First-principles data

| compound | symmetry | case | experimental value | theory | remark | result |
|---|---|---|---|---|---|---|
| BeCd2ZnTe4 | Cm, no. 8 | - | - | DFT (PBEsol) | - | atomic volume 29 A^3/atom |
| K2MnReF12 | R-3m | - | - | DFT (r2SCAN) | - | crystallographic density Dx 3.979 g/cm^3; ⟨dNN⟩ 1.947 Å; unit-cell parameter a 7.366 Å; unit-cell parameter c 14.58 Å; average distance from Re to its 6 nearest neighbors 1.851 Å; average distance from Mn to its 6 nearest neighbors 1.818 Å |
| Ba5Ca | P-62m | (10-10) surface, 6.4 Å film | - | DFT (PBEsol) | doubtful: the cells may differ in a second way, such as a distortion that only some of them made, so their differences needn't come from the stated change | γ_surf 0.4 J/m² |
| SnSi5C4Ge2 | Pmm2, no. 25 | neutral Ge_Sn defect, periodic cell with 48 atoms | - | DFT (r2SCAN) | - | N(E) within ~0.4 eV of EF 0.107 states/eV per atom |
| ZrTiTe3 | P21/m, no. 11 | - | - | vdW-DF3-opt2 | doubtful: it includes the strain energy of another functional's geometry | formation enthalpy -0.8 eV per atom |
| VNi8 | I4/mmm | (100) surface, 11.1 Å film | - | DFT (r2SCAN) | doubtful | N(E) within ~0.2 eV of EF 0.873 states/eV per atom; spin polarization around the Fermi energy -64.74 %; highest spin moment of any atom 0.955 Bohr magnetons |
| CrMnSb2O8 | Cmmm | (100) surface, 9.6 Å film | - | HSE12s | not the ground state | N(E) within ~0.2 eV of EF 0.046 states/eV per atom; spin polarization around the Fermi energy -45.41 %; highest spin moment of any atom 3.588 Bohr magnetons |
| HfVF6 | Fm-3m, no. 225 | Cl_F defect, dopant: Cl, 16.7% | - | hybrid DFT (HSE06) | - | computed widest DOS gap near the Fermi level EF 4.007 eV; computed energy of the lowest unoccupied state relative to the highest occupied state 4.007 eV; total magnetic moment per cell 3 Bohr magnetons; highest spin moment of any atom 2.449 Bohr magnetons |
| SnGe2SiO8 | Cmmm, no. 65 | neutral V_O defect (next to 2 Ge and 1 Sn), 24-site supercell, all Δμ = 0 relative to the elemental phases | - | SevenNet-l3i5 (machine-learned potential) | - | E_f 3.6 eV |
| Ca2Pd3AuAl4 | P-4m2, no. 115 | Zr_Ca defect, site fraction 1/8 | - | DFT (PBEsol) | - | substitution energy 0.6 eV |
| Zn5Se3Te2 | R3m, no. 160 | (11-20)-oriented surface, 8.2 Å thin film | - | BLYP | doubtful: it includes the strain energy of another functional's geometry | γ_surf 0.1 J/m² |
| In3Se2 | R-3m, no. 166 | - | - | r2SCAN+D4 | - | atomic volume 27 A^3/atom |
| Ti6PdSb | Pm-3 | - | - | PET-OMat-S (machine-learned potential) | - | Voigt–Reuss–Hill shear modulus 54.79 GPa; polycrystalline Young's modulus (Hill) 143.2 GPa; elastic constant C11 214.2 GPa; elastic constant C12 78.42 GPa; elastic constant C44 47.44 GPa; Voigt-Reuss-Hill Poisson ratio ν_VRH 0.307 |
| Rb2BaCd2Se2S2 | Cm | - | - | WC | doubtful: it includes the strain energy of another functional's geometry | enthalpy of mixing ΔH_mix from the C2/m end members Rb2BaCd2Se4 and Rb2BaCd2S4 2.065 meV atom⁻¹ |
| Cu2ZnSnO4 | C2/m, no. 12 | Ga_Zn defect, site fraction 1/4 | - | DFT (r2SCAN) | - | unit-cell parameter a 11.73 Å; cell length b 3.170 Å; unit-cell parameter c 5.429 Å; ⟨d⟩ from the doped site to its 6 NNs 2.019 Å; volumetric strain based on volume per atom 0.307 % |
| Ca3Ag3Ga | P-1, no. 2 | Al_Ga defect, site fraction 1/4 | - | DFT (PBEsol) | - | N(E) within ~0.4 eV of EF 0.585 states/eV per atom |
| FeB-type YCu | - | neutral Cu_i defect, 32-atom simulation cell, Cu-rich chemical potentials | - | hybrid DFT (HSE06) | doubtful: it includes the strain energy of another functional's geometry | E_f 1.1 eV |
| Ti2Ta2C3 | P-1, no. 2 | Sc_Ta defect, site fraction 1/8 | - | DFT (r2SCAN) | - | unit-cell parameter a 3.132 Å; cell length b 5.333 Å; unit-cell parameter c 5.434 Å; ⟨d⟩ from the doped site to its 5 NNs 2.263 Å; volumetric strain based on volume per atom 0.883 % |
| Hf4RuRh3 | I4/mmm | (100) surface, 6.8 Å film | - | DFT-LDA | - | WF 4.1 eV |
| lutetium(III) hydride (LuH3) | P-3c1, no. 165 | neutral V_H defect (next to 6 H and 3 Lu), periodic cell with 24 atoms | - | DFT (r2SCAN) | doubtful: the cell isn't fully relaxed | total magnetic moment per cell 0.125 Bohr magnetons; highest spin moment of any atom 0.008 Bohr magnetons |
| cobalt metal (Co) | P6/mmm, no. 191 | (0001)-oriented surface, 11.2 Å thin film | bulk Co (P63/mmc): band gap 0 eV (a metal, no gap) | hybrid DFT (HSE06) | - | computed band gap Eg 0.0 eV |
| AcZn2PN4 | I-42m, no. 121 | neutral V_N defect, periodic cell with 32 atoms | - | N12 | doubtful: the moment doesn't fit the electron count, so bands are partly filled on this k-mesh | total magnetic moment per cell 0.702 Bohr magnetons; highest spin moment of any atom 0.053 Bohr magnetons |
| ScHf4N5 | C2/m, no. 12 | O_N defect (site 1 of 3), site fraction 1/15 | - | DFT (r2SCAN) | - | N(E) within ~0.4 eV of EF 0.285 states/eV per atom |
| TaSnS4 | P21/m | sheet, 1 layer | - | rVV10 | - | cleavage energy 0.4 J/m² |
| Sn4Sb3Te | Cmmm | I substituting for Te, 1 in 4 | - | r2SCAN+SOC | - | N(E) within ~0.4 eV of EF 0.454 states/eV per atom |
| Mg5S3Se2 | Immm, no. 71 | - | - | hybrid DFT (HSE06) | - | unit-cell parameter a 3.744 Å; cell length b 5.311 Å; unit-cell parameter c 18.77 Å; crystallographic density Dx 3.343 g/cm^3; ⟨dNN⟩ 2.616 Å; average distance from Se to its 6 nearest neighbors 2.698 Å |
| Cs2NaMnH6 | P-3m1, no. 164 | (11-20)-oriented surface, 9.3 Å thin film | - | r2SCAN+rVV10 | - | EA 1.5 eV |
| Na2AgAsS4 | I-4, no. 82 | neutral S_Ag defect, 32-site supercell, all Δμ = 0 relative to the elemental phases | - | hybrid DFT (HSE06) | doubtful: it includes the strain energy of another functional's geometry | E_f 1.7 eV |
| Na2ScO6I | R-3, no. 148 | - | - | r2SCAN+D3(BJ) | - | computed band gap Eg 3.2 eV |
| MgHfBi | - | (100) film, about 11 Å thick ({110} on the underlying tetragonal axes), with Al for the outermost Mg | - | DFT (r2SCAN) | - | N(E) within ~0.2 eV of EF 0.429 states/eV per atom |
| Al5As3PSb | Cm | - | - | DFT-LDA | doubtful: it includes the strain energy of another functional's geometry | formation enthalpy -0.4 eV per atom |
| Pd5In | R32, no. 155 | Zn_Pd defect (next to 2 In and 10 Pd), site fraction 1/20 | - | PET-OMAD-S (machine-learned potential) | - | substitution energy -0.9 eV |